Computed values

| compound | symmetry | case | method | mean atomic volume [A^3/atom] | experiment |
|---|---|---|---|---|---|
| hexagonal-diamond Ge | - | 2H diamond input geometry | RPBE | 25 | Ge (Fd-3m): volume = 22.64 Å³/atom (298 K, diffraction) |
| trigonal GeBi4Te7 | P-3m1 | - | GFN1-xTB (tight binding) | 29 | - |
| orthorhombic Gd3Fe4Ge4 | Immm | - | PBE+U | 18 | - |
| monoclinic Ta4Ti3C7 | Cm | -1% equibiaxial strain in (001) | PBEsol | 10 | - |
| trigonal InGaSeS | P3m1 | pressurized to 4 GPa | PET-OMat-S+D3(BJ) (machine-learned potential) | 23 | - |
| monoclinic Y2Sc3AlN6 | C2/m | pressurized to 15 GPa | MACE-MPA-0 (machine-learned potential) | 11 | - |
| Cd3ZnTe4 | Cm | +1.5% biaxial strain in the (001) plane | LDA | 32 | - |
| orthorhombic SrCaC2O6 | Pmc2_1 | +0.75% equibiaxial strain in (001) | r²SCAN | 12 | unstrained SrCaC2O6 (Pmc21): volume = 12.24 Å³/atom (diffraction) |
| hexagonal Hf3W2Si3 | P6_3/mcm | - | PBEsol | 16 | - |
| DyV6P6 | P6/mmm | - | PBE | 14 | - |
| rhombohedral Th2Co17 | R-3m | under uniaxial strain of +1.5% in the [11-20] direction | CHGNet 0.3.0 (machine-learned potential) | 13 | - |
| tetragonal Ta3TiVC5 | I4mm | - | MACE-MPA-0 (machine-learned potential) | 11 | - |
| orthorhombic ZrSi2O6 | C222 | - | PBEsol | 17 | - |
| tetragonal CaHCl | P4/nmm | - | PBE | 18 | volume = 16.96 Å³/atom (diffraction) |
| monoclinic Cu2Al2SbPCl2 | C2 | -1.6% equibiaxial strain in (100) | PBE | 26 | - |
| CsLuTi2O6 | Amm2 | at 4.5 GPa | r²SCAN | 12 | - |
| α-Ga4GeO8 | C2/m | pressurized to 3 GPa | GFN1-xTB (tight binding) | 11 | Ga4GeO8 (C2/m) at ambient pressure: volume = 10.84 Å³/atom (diffraction) |
| hexagonal CaCdIn10 | P6/mmm | - | PBE | 30 | - |
| AlB2-type YB2 | P6/mmm | - | r²SCAN | 12 | volume = 12.12 Å³/atom (diffraction) |
| LiBaAs | P-6m2 | - | RPBE | 29 | - |
| tetragonal Ba2SnTiO6 | P4/mmm | - | SevenNet-0 (machine-learned potential) | 14 | - |
| orthorhombic Sc2AlN3 | Immm | - | r²SCAN | 10 | - |
| Mg2PbBiBr3 | P4/mmm | - | LDA | 29 | - |
| cubic In4P3N | P-43m | - | LDA | 22 | - |